First-principles data

Calculations on LaAgIn3 (I4mm, #107) with GGA-PBEsol yield an atomic volume of 24.8 Å³/atom.

With r²SCAN, we obtain for BaCaBeSb2 (Cmc2_1, #36) (+0.8% equibiaxial strain in (100)) an atomic volume of 30.5 Å³/atom.

As measured, AgAlSe2 (I-42d) has a volume of 23.83 Å³/atom (diffraction). With r²SCAN, we obtain for chalcopyrite AgAlSe2 (I-42d) an atomic volume of 24.6 Å³/atom.

With PET-MAD-S 1.6 (machine-learned potential), we obtain for ordered CGe0.5Si0.5 (P3m1, #156) an atomic volume of 12.2 Å³/atom.

With r²SCAN, we obtain for Zn2GaAl3O8 (R-3m, #166) (+1.2% equibiaxial strain in (0001)) an atomic volume of 9.8 Å³/atom.

With HSE, we obtain for WNb5C6 (P-6m2, #187) an atomic volume of 11.2 Å³/atom.

With HSEsol, we obtain for spinel MgTi2O4 (under uniaxial strain of +2% in the [001] direction) an atomic volume of 10.6 Å³/atom.

With HSE, we obtain for W2SnP (P4mm) an atomic volume of 16.4 Å³/atom.

Calculations on Hg2Zn3Se4Te (R3m, #160) (under an applied pressure of 2 GPa) with MACE-MPA-0 (machine-learned potential) yield an atomic volume of 26.6 Å³/atom.

With HSE, we obtain for Cd3ZnSTe3 (R3m) (-3% biaxial strain in the (11-20) plane) an atomic volume of 30.1 Å³/atom.

With PET-OMat-S (machine-learned potential), we obtain for NaLiSe (F-43m) an atomic volume of 22.8 Å³/atom.

Calculations on Li9NS3 (Pm-3m, #221) with HSE yield an atomic volume of 12.5 Å³/atom.